{"formula": "β-MnO2", "sg": "P42/mnm", "case": "+2.25% uniaxial strain along [110]", "xc": "DFT-PBE", "near-Fermi-level density of states (DOS, window half-width ≈ 0.2 eV) [states/eV per atom]": 0.220, "largest local spin magnetic moment μ_spin [μ_B]": 2.475, "experiment": "unstrained MnO2 (rutile, P42/mnm): ordered moment 2.34 μB (for Mn, neutron scattering)"}
{"formula": "CdGeAs2", "sg": "Amm2", "xc": "SevenNet-0 (machine-learned potential)", "mean atomic volume [Å³/atom]": 26.8}
{"formula": "zinc blende GaN", "case": "at 8 GPa", "xc": "DFT (r2SCAN)", "mean atomic volume [Å³/atom]": 11.3, "experiment": "GaN (P63mc) at ambient pressure: volume 11.52 Å³/atom (diffraction)"}
{"formula": "Nb4ZrN5", "sg": "R-3m", "xc": "PET-OMat-S (machine-learned potential)", "formation energy from the elements [eV/atom]": -1.09}
{"formula": "Ga2PAs", "sg": "Pmn21", "case": "+2% biaxial strain in the (001) plane, other dimensions held", "xc": "MACE-MPA-0 (machine-learned potential)", "remark": "without LO-TO splitting", "highest Γ-point phonon frequency [cm^-1]": 327}
{"formula": "skutterudite IrSb3", "xc": "DFT (r2SCAN)", "calculated Eg^dir [eV]": 0.358}
{"formula": "MnCoTi2O6", "sg": "R3", "xc": "SCAN", "magnetic moment [Bohr magnetons per atom]": 0.20}
{"formula": "In5AlN6", "sg": "Cm", "case": "+1.5% uniaxial strain along [100]", "xc": "DFT-PBEsol", "mean atomic volume [Å³/atom]": 14.7}
{"formula": "AuMg", "sg": "P6_3/mmc", "xc": "DFT-PBE", "near-Fermi-level density of states (DOS, window half-width ≈ 0.2 eV) [states/eV per atom]": 0.295, "Fermi velocity averaged over the Fermi surface [10⁵ m/s]": 10.21}
{"formula": "wurtzite GaP", "case": "+3.6% [11-20]/[0001] shear strain", "xc": "DFT (r2SCAN)", "calculated Eg^dir [eV]": 1.636, "experiment": "GaP (wurtzite, P63mc): band gap 2.13 eV (nanostructure, 4 K)"}
{"formula": "33R-SiC", "xc": "DFT-PBE", "hole effective mass (harmonic mean over directions) [m_e]": 0.691, "experiment": "SiC (α, hexagonal, P63mc): hole mass 1 m_e"}
{"formula": "Ba2CaWS6", "sg": "I4/m", "case": "-3% biaxial strain parallel to (001)", "xc": "DFT-PBEsol", "mean atomic volume [Å³/atom]": 23.3}
{"formula": "HfMn", "sg": "Pm-3m", "xc": "DFT (r2SCAN)", "remark": "doubtful: the cell isn't fully relaxed", "formation energy from the elements [eV/atom]": 0.02}
{"formula": "BAlAsSb", "sg": "R3m", "xc": "rSCAN", "hole effective mass (harmonic mean over directions) [m_e]": 0.219}
{"formula": "Au2CoSn", "sg": "P-6m2", "xc": "DFT-PBEsol", "remark": "not the ground state", "mean atomic volume [Å³/atom]": 19.3}
{"formula": "Zn2HfSnO6", "sg": "R3", "case": "+1.6% biaxial strain parallel to (10-10)", "xc": "DFT-PBEsol", "conduction-band effective mass [m_e]": 0.28}